DFT results

CsGaC$_9$Te$_2$ (Fmmm)
functional: r2SCAN+rVV10
net spin moment: 0.00 μB per atom

Ba$_2$PdCu (R3m), neutral Cu vacancy
functional: r2SCAN+rVV10
total magnetic moment difference (cell with one vacancy minus perfect cell): 0.14 μB

MnRuTe(331) surface (F$\bar{4}$3m)
functional: DFT-r2SCAN
E$_{surf}$: 1.09 J m-2

Fe$_5$Ga$_2$B$_2$ (Cmce)
functional: DFT-r2SCAN
largest atomic magnetic moment: 2.54 μB
saturation magnetization: 0.00 T
abs(P(E$_F$)): 0.00 %
energy of the lowest non-ferromagnetic order relative to the ferromagnetic state: -5 meV per magnetic atom

Ra$_2$Ba$_2$O(O$_2$)$_3$ (P4/nmm)
functional: DFT-HSE06
theoretical band gap E$_g$: 3.08 eV

Hf$_2$Zr$_2$TiC$_3$N$_2$ (C2/m)
functional: DFT-PBEsol
heat of formation: -1.35 eV atom⁻¹

Li3PS4 (Pmn21)
functional: DFT-HSE06
theoretical E$_g$^dir: 3.95 eV
crystallographic density D$_x$: 1.90 g/cm3
energy above the convex hull of competing phases: 12 meV per atom

CaSb2O4 (P42/mbc), (110) surface
functional: DFT-r2SCAN
E$_{vac}$ − E$_{VBM}$: 5.88 eV

ZrTe2O8 (C2/m)
functional: DFT-r2SCAN
net spin moment: 0.00 μB per atom

RuPdGa2 (Pmma)
functional: DFT-r2SCAN
average volume per atom: 14.0 A^3/atom

Al8Co16Mn7Y (Fm-3m)
functional: DFT-r2SCAN
largest atomic magnetic moment: 3.22 μB
saturation magnetization: 0.00 T
abs(P(E$_F$)): 0.00 %
energy of the lowest non-ferromagnetic order relative to the ferromagnetic state: -9 meV per magnetic atom

Cr3BO6 (Pnma)
functional: DFT-r2SCAN
average volume per atom: 9.2 A^3/atom
observed: volume 9.14 Å³/atom (diffraction)